DFT results

| Compound | Symmetry | Method | Bulk modulus [GPa] | experiment |
|---|---|---|---|---|
| wurtzite AlN | P63mc | r2SCAN+D3 | 214 | bulk modulus = 201 GPa |
| celestine (SrSO4) | Pnma | r2SCAN+rVV10 | 72 | bulk modulus = 82 GPa |
| akimotoite (MgSiO3) | R-3 | PBE0 | 213 | bulk modulus = 212 GPa (ilmenite, 300 K) |
| brownmillerite Sr2Co2O5 | Ima2 | HSE06+D3 | 123 | - |
| ThO2 | Fm-3m | rVV10 | 186 | bulk modulus = 195.3 GPa |
| Ti2AlC MAX phase | - | RPBE | 131 | bulk modulus = 144 GPa (polycrystal, ultrasonic speeds of sound) |
| O'3-sodium nickelate | - | BEEF-vdW | 106 | bulk modulus = 119.6 GPa (monoclinic Jahn-Teller distorted layered, 290 K, high-pressure neutron powder diffraction) |
| cubic spinel zinc gallate | - | revPBE | 159 | bulk modulus = 233 GPa (spinel) |